First-principles data

* rhombohedral NaNbO<sub>2</sub> (space group R-3m): SCAN (remark: doubtful) mean Fermi velocity ⟨v<sub>F</sub>⟩ 3.836 10⁵ m/s
* monoclinic YGaAl<sub>4</sub>N<sub>6</sub> (space group Cm), biaxially strained by +4.5% in the (100) plane: HSE06@PBE calculated bandgap 3.59 eV
* rhombohedral Cs<sub>2</sub>FI (space group R-3m): vdW-DF-cx average volume per atom 38.1 Å³/atom
* rhombohedral WS<sub>2</sub> (space group R3m): PBE+D3(BJ) average volume per atom 17.3 Å³/atom; vs observed: volume = 17.74 Å³/atom (diffraction)
* MoReS<sub>4</sub>, 2D sheet, in-plane ε<sub>xx</sub> = ε<sub>yy</sub> = -1.6%: PBE vacuum work function 4.51 eV
* V2TaTiC4 (space group P2/c), +0.75% biaxial strain in the (100) plane: r2SCAN calculated bandgap 0.00 eV
* trigonal In<sub>5</sub>BN<sub>4</sub>P<sub>2</sub> (space group P3m1), biaxially strained by +2% in the (0001) plane: PW91 calculated bandgap 0.00 eV
* monoclinic Ge<sub>7</sub>Si<sub>5</sub> (space group Cm): PET-OMat-S (machine-learned potential) bulk modulus 70 GPa
* tetragonal Mn<sub>3</sub>FeNi<sub>12</sub> (space group P4/mmm), biaxially strained by +1.5% in the (001) plane: PBEsol density of electronic states g(E) within roughly 0.4 eV on either side of the Fermi level 0.945 states/eV per atom, degree of spin polarisation around E<sub>F</sub> 4.07 %, largest on-site spin moment 2.978 μB
* orthorhombic HgZn<sub>4</sub>Se<sub>4</sub>Te (space group Imm2), +2.4% equibiaxial strain in (001), other strain components zero: PBE (remark: doubtful: the gap is so narrow that the bands may be inverted) electron effective mass m* 0.04 m_e
* tetragonal BiAsSe<sub>4</sub> (space group I4<sub>1</sub>/a): SevenNet-l3i5 (machine-learned potential) E<sub>form</sub> -0.04 eV atom⁻¹
* orthorhombic Ba<sub>2</sub>TiPbO<sub>6</sub> (space group Amm2): PBEsol calculated lowest direct bandgap 1.297 eV
* monoclinic TiSi<sub>2</sub>O<sub>6</sub> (space group C2): rigid-ion Morse (force field) average volume per atom 14.4 Å³/atom
* tetragonal BaSrTi<sub>2</sub>O<sub>6</sub> (space group P4/mmm), -2.4% [100] uniaxial strain: rigid-ion Morse (force field) average volume per atom 12.3 Å³/atom
* Mo4AlSe8 (space group F-43m): MACE-MPA-0 (machine-learned potential) (remark: without LO-TO splitting) highest optical phonon frequency at Γ 316 cm-1
* orthorhombic LiCuHgI<sub>4</sub> (space group P222): HSEsol calculated lowest direct bandgap 1.751 eV
* hexagonal ScHO<sub>2</sub> (space group P6<sub>3</sub>/mmc): r²SCAN+D3(BJ) average volume per atom 10.0 Å³/atom
* orthorhombic La<sub>2</sub>Se<sub>2</sub>HI (space group Pmm2), biaxially strained by +1% in the (100) plane: PET-OMat-S (machine-learned potential) average volume per atom 29.4 Å³/atom
* Al3InAs4 (space group P-43m): PBE (remark: without LO-TO splitting) highest optical phonon frequency at Γ 351 cm-1
* monoclinic SnSi<sub>5</sub>Ge<sub>6</sub> (space group Pm), +0.8% [100] uniaxial strain: GFN1-xTB (tight binding) (remark: doubtful: the gap is so narrow that the bands may be inverted) electron effective mass m* 0.33 m_e
* monoclinic MgH<sub>2</sub>TeO<sub>5</sub> (space group C2/c): HSE03 calculated bandgap 3.99 eV
* tetragonal PbGe<sub>7</sub> (space group I-42m): GFN1-xTB (tight binding) lowest optical phonon frequency at Γ (imaginary shown as negative) 46.27 cm-1
* cubic RbCaF<sub>3</sub> (space group Pm-3m): PET-OMat-S (machine-learned potential) average volume per atom 18.4 Å³/atom; vs observed: volume = 17.56 Å³/atom (diffraction)
* tetragonal Ni<sub>4</sub>CuAl<sub>3</sub> (space group P4/mmm): PET-OMat-S (machine-learned potential) E<sub>form</sub> -0.51 eV atom⁻¹
* PbZnO2 (space group P4mm), +2.4% uniaxial strain along [110], other dimensions held: LDA (remark: doubtful) hole effective mass (harmonic mean over directions) 0.837 m_e
* orthorhombic BaCaRu<sub>2</sub>O<sub>6</sub> (space group Imm2), in the BaSrRu<sub>2</sub>O<sub>6</sub> lattice: LDA density of electronic states g(E) within roughly 0.2 eV on either side of the Fermi level 0.709 states/eV per atom, degree of spin polarisation around E<sub>F</sub> -5.92 %, largest on-site spin moment 1.011 μB
* tetragonal NaLaTi<sub>2</sub>O<sub>6</sub> (space group P4/mmm), -0.8% [110] uniaxial strain: PBEsol mean transverse normal strain 0.217 %
* orthorhombic Sr<sub>2</sub>HfTiO<sub>6</sub> (space group Amm2), -4.5% [010] uniaxial strain: PBEsol (remark: doubtful) electron effective mass m* 2.01 m_e
* tetragonal Ta<sub>2</sub>TiC<sub>3</sub> (space group I4/mmm): PBEsol average volume per atom 10.7 Å³/atom
* LuLaRu6Si4 (space group P6/mmm): PET-OMAD-S (machine-learned potential) E<sub>form</sub> -0.62 eV atom⁻¹
* trigonal TiPtS<sub>4</sub> (space group P3m1), in the SnPtS<sub>4</sub> lattice: LDA (remark: doubtful: the gap is so narrow that the bands may be crossed or inverted) calculated bandgap 0.07 eV
* rhombohedral Zr<sub>2</sub>Nb<sub>3</sub>N<sub>5</sub> (space group R-3m), at a pressure of 3 GPa: r2SCAN calculated bandgap 0.00 eV